{"compound": "PdZn5", "space_group": "P2/m", "method": "AM05", "N(E) within ~0.4 eV of EF [states/eV per atom]": 0.245}
{"compound": "Mg2Er", "space_group": "I4_1/amd", "experiment": "Mg2Er (P63/mmc): ordered moment = 7.6 μB (for Er, 3.7 K, neutron powder diffraction)", "method": "HSE06", "N(E) within ~0.4 eV of EF [states/eV per atom]": 0.778, "spin polarization P close to the Fermi level [%]": 19.71, "largest single-site spin moment (m_max) [Bohr magnetons]": 3.181}
{"compound": "YLu3B4", "space_group": "Cm", "method": "r2SCAN", "N(E) within ~0.4 eV of EF [states/eV per atom]": 0.553, "highest zone-center phonon frequency of the computed cell [1/cm]": 935.2, "E_mix (ref. YB and LuB, both Cmcm) [meV per atom]": 4.293}
{"compound": "Sn3Ge2Se10", "space_group": "P-3m1", "method": "SOGGA", "N(E) within ~0.4 eV of EF [states/eV per atom]": 0.333}
{"compound": "Nb4S7Se", "space_group": "Cm", "method": "r2SCAN", "N(E) within ~0.4 eV of EF [states/eV per atom]": 0.632}
{"compound": "MnFe", "space_group": "Pmmn", "method": "PBEsol+SOC", "N(E) within ~0.4 eV of EF [states/eV per atom]": 1.223}
{"compound": "SbRuO3", "space_group": "R3c", "method": "PBEsol+SOC", "N(E) within ~0.4 eV of EF [states/eV per atom]": 0.447}
{"compound": "manganese aluminium boride MAB phase", "experiment": "ordered moment = 0.71 μB (for Mn, 1.6 K, neutron powder diffraction)", "method": "WC", "N(E) within ~0.4 eV of EF [states/eV per atom]": 0.583, "spin polarization P close to the Fermi level [%]": 17.73, "largest single-site spin moment (m_max) [Bohr magnetons]": 0.406}
{"compound": "SmNi2P2", "space_group": "Fmmm", "method": "HSE06", "N(E) within ~0.4 eV of EF [states/eV per atom]": 0.313, "largest single-site spin moment (m_max) [Bohr magnetons]": 5.145}
{"compound": "Ca2ZnNiRu", "space_group": "Cm", "method": "PBEsol+SOC", "N(E) within ~0.4 eV of EF [states/eV per atom]": 0.699, "largest single-site spin moment (m_max) [Bohr magnetons]": 0.364, "max. abs. orbital moment on a single atom [Bohr magnetons]": 0.035}
{"compound": "Au4Te2SeS", "space_group": "Cm", "method": "HSE03+SOC", "remark": "doubtful: it relaxed to a cell whose proportions differ from the given one's by over 8%", "N(E) within ~0.4 eV of EF [states/eV per atom]": 0.188}
{"compound": "La4Pb3SiO4", "space_group": "I4mm", "method": "r2SCAN", "remark": "doubtful", "N(E) within ~0.4 eV of EF [states/eV per atom]": 0.314}
{"compound": "MoIr3", "space_group": "Pm-3m", "method": "r²SCAN-L", "N(E) within ~0.4 eV of EF [states/eV per atom]": 0.838}
{"compound": "V2MnIr2Ru", "space_group": "I4mm", "method": "PBEsol", "N(E) within ~0.4 eV of EF [states/eV per atom]": 1.206, "spin polarization P close to the Fermi level [%]": -15.59, "highest zone-center phonon frequency of the computed cell [1/cm]": 253.6, "largest single-site spin moment (m_max) [Bohr magnetons]": 3.474}
{"compound": "HfZr3Ag8", "space_group": "Immm", "method": "rVV10", "N(E) within ~0.4 eV of EF [states/eV per atom]": 0.537}
{"compound": "antiperovskite Ni3MgC", "method": "HSE06", "remark": "doubtful: the cells may be in different spin or electronic states, so their differences needn't come from the stated change", "N(E) within ~0.4 eV of EF [states/eV per atom]": 0.573}
{"compound": "CaMgAu2", "space_group": "P4/mmm", "method": "r2SCAN", "N(E) within ~0.4 eV of EF [states/eV per atom]": 0.373}
{"compound": "Pd2AgZn", "space_group": "P-1", "method": "HSE06", "N(E) within ~0.4 eV of EF [states/eV per atom]": 0.303}
{"compound": "Mg6Cu2AuBi3", "space_group": "Immm", "method": "LDA", "remark": "doubtful", "N(E) within ~0.4 eV of EF [states/eV per atom]": 0.369}
{"compound": "MgSc3Co2", "space_group": "P4/mmm", "method": "PBEsol", "remark": "doubtful: two programs disagree under PBEsol", "N(E) within ~0.4 eV of EF [states/eV per atom]": 0.684, "largest single-site spin moment (m_max) [Bohr magnetons]": 0.497}
{"compound": "CuPb2As3", "space_group": "Cc", "system": "biaxially strained by +3% in the (010) plane, cell otherwise fixed", "method": "SG4", "N(E) within ~0.4 eV of EF [states/eV per atom]": 0.305}
{"compound": "TiRhCu2Al8", "space_group": "P422", "method": "PBEsol+SOC", "N(E) within ~0.4 eV of EF [states/eV per atom]": 0.467}
{"compound": "Ba9Te2Se", "space_group": "C2/m", "method": "HSE06", "N(E) within ~0.4 eV of EF [states/eV per atom]": 1.027}
{"compound": "HfZrMg10", "space_group": "C2/m", "method": "SCAN+rVV10", "N(E) within ~0.4 eV of EF [states/eV per atom]": 0.624, "E_mix (ref. HfMg5 and ZrMg5, both Cmmm) [meV per atom]": 0.726}
{"compound": "L10 MnPd", "space_group": "P4/mmm", "system": "-2.25% uniaxial strain parallel to [110]", "experiment": "unstrained MnPd (CuAuI type, P4/mmm): ordered moment = 4.4 μB (for Mn, 298 K, neutron diffraction)", "method": "HSE12s", "N(E) within ~0.4 eV of EF [states/eV per atom]": 0.324, "highest zone-center phonon frequency of the computed cell [1/cm]": 209.3, "largest single-site spin moment (m_max) [Bohr magnetons]": 4.637, "E_strain [meV per atom]": 3.791, "uniaxial stress σ (positive in tension) [GPa]": -3.393}
{"compound": "NbMoVCrC2", "space_group": "P4mm", "method": "TPSS", "N(E) within ~0.4 eV of EF [states/eV per atom]": 0.601}
{"compound": "PtAgCu3", "space_group": "Cm", "method": "r²SCAN+rVV10", "N(E) within ~0.4 eV of EF [states/eV per atom]": 0.325}
{"compound": "Ti4Cr4C3N", "space_group": "I4mm", "method": "PBEsol", "N(E) within ~0.4 eV of EF [states/eV per atom]": 0.410, "GH [GPa]": 157.3, "modulus of elasticity (Hill average) [GPa]": 392.5, "highest zone-center phonon frequency of the computed cell [1/cm]": 687.3, "E_mix (ref. TiCrN and TiCrC, both P4/nmm) [meV per atom]": -6.654, "Poisson's ratio νH in the Hill approximation": 0.248}
{"compound": "V2MoMn", "space_group": "P4/mmm", "method": "vdW-DF-C09", "N(E) within ~0.4 eV of EF [states/eV per atom]": 0.672}
{"compound": "MnN (manganese mononitride)", "space_group": "I4/mmm", "experiment": "MnN (θ, tetragonally distorted rocksalt, I4/mmm): ordered moment = 3.3 μB (for Mn, 298 K, neutron powder diffraction)", "method": "PBEsol+SOC", "N(E) within ~0.4 eV of EF [states/eV per atom]": 0.548, "largest single-site spin moment (m_max) [Bohr magnetons]": 2.897, "max. abs. orbital moment on a single atom [Bohr magnetons]": 0.004}
{"compound": "TiTeS", "space_group": "Cm", "method": "LDA", "N(E) within ~0.4 eV of EF [states/eV per atom]": 0.716}
{"compound": "CaAlSnGe2", "space_group": "Cm", "method": "PBEsol", "N(E) within ~0.4 eV of EF [states/eV per atom]": 0.246, "highest zone-center phonon frequency of the computed cell [1/cm]": 251.9}